Computed values

formula & space group & system & method & result & expt. \\
\hline
NaPS2 & No. 11 & - & HSE06+D3 & net magnetic moment μ 0.0 μB/atom & - \\
lithium orthoniobate (Li3NbO4) & No. 2 & - & r²SCAN+rVV10 & average volume per atom 11 Å3/atom & Li3NbO4 (C2/m): volume 9.39 Å³/atom (20 K, diffraction) \\
zircon-type lutetium phosphate & - & - & HSE06 & average volume per atom 12 Å3/atom & volume 11.44 Å³/atom (298 K, diffraction) \\
RuPdBe2 & No. 225 & - & PBEsol & ω_ln 23.4 meV; λ_L (clean limit) 31 nm; ξ_0 (clean limit) 4652 nm; λ_ep⟨(ħω)²⟩ 374 meV² & - \\
ZnSb2O4 & P42/mbc & - & r²SCAN with independent particles and HSE06's gap, at long wavelengths & independent-particle birefringence Δn in the long-wavelength limit 0.046; index of refraction n(λ → ∞) at the independent-particle level 2.10 & - \\
Li2MoF5 & No. 12 & - & r2SCAN & average volume per atom 12 Å3/atom & - \\
ZnFe6O7 & No. 148 & - & r²SCAN+U & average volume per atom 10 Å3/atom & - \\
ThGeTe4 & No. 36 & - & HSE06 & calculated direct band gap 1.25 eV & - \\
Cs2Ag2Cl & No. 123 & - & vdW-DF3-opt2 & formation energy from the elements -0.8 eV per atom & - \\
trisodium phosphate (Na3PO4) & No. 121 & - & r2SCAN & average volume per atom 13 Å3/atom & - \\
SrGa2Ge2 & No. 164 & at: A & PBEsol, harmonic & softest optical mode frequency at q = 0 in GGA-PBEsol (negative if unstable) 34 cm⁻¹; PBEsol maximum zone-center phonon frequency without the nonanalytic term 221 cm⁻¹; lowest phonon frequency at cell-doubling q-points (PBEsol, negative if imaginary) -25 cm⁻¹; largest imaginary phonon frequency from PBEsol (shown as negative, 0 if none) -25 cm⁻¹; highest phonon frequency calculated with PBEsol 221 cm⁻¹; PBEsol frequency of the softest phonon mode at A (negative when imaginary) -25 cm⁻¹ & - \\
Rb3GeO3 & No. 12 & - & r2SCAN & formation energy from the elements -1.7 eV per atom & - \\